Calculated properties

α-quartz SiO2 (P3221) by DFT (PBEsol) (remark: without LO-TO splitting) → highest optical phonon frequency at Γ 1140 cm-1; vs expt.: highest zone-centre phonon = 1157 cm⁻¹ (1.5 K, infrared reflectivity fit)
MoRh intermetallic (P4/mmm), (001) biaxial strain, ε = -0.8% by r2SCAN meta-GGA → ε<sub>zz</sub> (z normal to the (001) plane) 0.677 %
MgVRh<sub>2</sub> intermetallic (Fm-3m) by DFT-LDA → net spin moment 0.14 μ_B/atom
V<sub>2</sub>PdLi intermetallic (P4/mmm) by HSE06 hybrid DFT → DOS within ~0.2 eV of E<sub>F</sub> 0.588 states/eV per atom
InGeTe<sub>3</sub> (P-31m), (0001) biaxial strain, ε = +0.5% by r2SCAN+rVV10 → E<sub>strain</sub> 0.414 meV atom⁻¹, average in-plane normal stress (+ tensile, − compressive) 0.468 GPa
stibnite-type bismuth sulfide, (100) biaxial strain, ε = -1.5% by r2SCAN+D3(BJ) → unit-cell parameter a 11.52 angstrom, lattice parameter b 3.922 angstrom, c 10.90 angstrom, ρ 6.932 g cm⁻³, average nearest-neighbor distance ⟨d<sub>NN</sub>⟩ 2.661 angstrom, shortest S–X distance (X in the first shell) 2.623 angstrom; vs expt.: Bi2S3 (Pnma): a = 11.322 Å (powder X-ray diffraction, on the paper's own axes); unstrained Bi2S3 (bismuthinite, Pnma): density = 6.78 g/cm³
HfMoSe3Te (Pm) by rVV10 → E<sub>f</sub> -0.65 eV/atom
Al<sub>2</sub>Te<sub>3</sub> (aluminum telluride) (Imm2) by HSE06 hybrid DFT → calculated E<sub>g</sub> 1.78 eV; vs expt.: Al2Te3 (hexagonal, P63mc): band gap = 2.3 eV
Zr<sub>8</sub>Rh<sub>2</sub>FeNi intermetallic (P42<sub>1</sub>2), (001) biaxial strain, ε = -1.5% by DFT (PBEsol) → DOS within ~0.4 eV of E<sub>F</sub> 1.157 states/eV per atom, E<sub>strain</sub> 5.856 meV atom⁻¹, average in-plane normal stress (+ tensile, − compressive) -3.687 GPa
Ru<sub>3</sub>PtNiAl<sub>5</sub> intermetallic (P4mm) by r2SCAN+SOC → DOS within ~0.2 eV of E<sub>F</sub> 0.384 states/eV per atom
magnesium tin sulfide Mg<sub>2</sub>SnS<sub>4</sub> (P-3m1) by MACE-MPA-0 (machine-learned potential) → G<sub>H</sub> 22.44 GPa, Young's modulus E in the Hill approximation 58.28 GPa, C11 69.46 GPa, C12 33.30 GPa, C13 28.67 GPa, C33 123.7 GPa
hafnium chromium nitride HfCr<sub>2</sub>N (Cm) by HSE06 hybrid DFT (remark: doubtful) → net spin moment 0.60 μ_B/atom
LiMoPO (Pmma), (100) biaxial strain, ε = +1.2% by r2SCAN meta-GGA → atomic volume 14.5 A^3/atom
HfZrSbAs (P3m1) by HSE06 hybrid DFT → calculated E<sub>g</sub> 0.00 eV
TaMnSe5 (P21/m), +1.5% uniaxial strain along [010] by rVV10 (remark: not the ground state) → unit-cell parameter a 9.205 angstrom, lattice parameter b 3.630 angstrom, c 10.51 angstrom, ρ 6.598 g cm⁻³, average nearest-neighbor distance ⟨d<sub>NN</sub>⟩ 2.552 angstrom, shortest Se–X distance (X in the first shell) 2.489 angstrom
barium ruthenium nitride BaRuN<sub>3</sub> (Pmc2<sub>1</sub>) by vdW-DF-C09 → DOS within ~0.2 eV of E<sub>F</sub> 0.251 states/eV per atom
iridium ruthenium selenide Ir<sub>3</sub>RuSe<sub>8</sub> (R-3) by SevenNet-0 (machine-learned potential) → E<sub>f</sub> -0.34 eV/atom
V<sub>2</sub>CoNi<sub>3</sub> intermetallic (P4/mmm) by PET-OMat-S (machine-learned potential) → C44 122.4 GPa, polycrystalline Poisson's ratio ν (Hill average) 0.320, polycrystalline longitudinal sound velocity 6.106 km/s, shear sound speed (polycrystalline) 3.139 km/s, Debye temperature Θ<sub>D</sub> from the average sound velocity 463.5 K
Ti<sub>2</sub>MnIr<sub>2</sub>PdMg<sub>2</sub> (P-4m2) by PET-OMat-S (machine-learned potential) → atomic volume 14.9 A^3/atom
Ba2Zn2GeSn (P-6m2), +3% uniaxial strain along [0001], other dimensions held by TASK → DOS within ~0.2 eV of E<sub>F</sub> 0.181 states/eV per atom
LiInO<sub>2</sub> (lithium indium oxide) (R-3m) by DFT-LDA (remark: without LO-TO splitting) → highest optical phonon frequency at Γ 832 cm-1
As<sub>2</sub>S<sub>2</sub>Se (R-3m) by rev-vdW-DF2 → electron effective mass 0.16 m₀
Hf<sub>4</sub>SnS<sub>7</sub>Se<sub>3</sub> (P3m1) by r2SCAN+D3(BJ) → calculated smallest valence-to-conduction band gap at the same k-point 1.641 eV
SrHfTeO<sub>6</sub> (P312) by N12 → compression modulus 95 GPa
ZnN6 (C2), -2% biaxial strain in the (001) plane by AM05 → hole effective mass m<sub>h</sub>* harmonically averaged over directions 1.971 m₀
TaMo<sub>3</sub>Pt<sub>2</sub>Co<sub>2</sub> intermetallic (Fmm2) by HSE12s → atomic volume 14.1 A^3/atom
akimotoite (MgSiO3) (R-3), -4.5% uniaxial strain along [1-100] by HSE06 hybrid DFT → electron effective mass 0.41 m₀
Lu<sub>3</sub>Ru<sub>2</sub>Al intermetallic (P4/mmm), (001) biaxial strain, ε = -2.4% by mBEEF → calculated E<sub>g</sub> 0.00 eV
barium osmium nitride BaOsN<sub>3</sub> (Pmc2<sub>1</sub>), fixed BaFeN<sub>3</sub> cell by HSE06 hybrid DFT → DOS within ~0.2 eV of E<sub>F</sub> 0.153 states/eV per atom
V<sub>2</sub>Au intermetallic (C2/m), under biaxial strain of +1% in the (100) plane, other dimensions fixed by r2SCAN meta-GGA → average nearest-neighbor distance ⟨d<sub>NN</sub>⟩ 2.569 angstrom, shortest V–X distance (X in the first shell) 2.481 angstrom, longest V–neighbour distance in the first coordination sphere 3.203 angstrom
Nb3MoC2N2 (P3m1) by PET-OMat-S (machine-learned potential) → minimum optical phonon frequency ω<sub>min</sub> at the Γ point (imaginary modes negative) 111.0 cm-1
Re<sub>2</sub>CrMn<sub>3</sub> intermetallic (R-3m) by PET-OMat-S (machine-learned potential) → G<sub>H</sub> 124.0 GPa, Young's modulus E in the Hill approximation 325.5 GPa, C11 455.3 GPa, C12 209.0 GPa, C13 200.5 GPa, C33 471.9 GPa